crystal	symmetry	system	functional	result	measured
La₂GeI₂	P3̄m1	-	r2SCAN+D3(BJ)	cell volume per atom 38 Å³ per atom	volume 37.29 Å³/atom (diffraction)
Rb₂CdCl₂Br₂	I4/mmm	neutral copper interstitial, 35-atom cell, from the pure elements	r2SCAN+rVV10	energy of formation 2.4 eV	-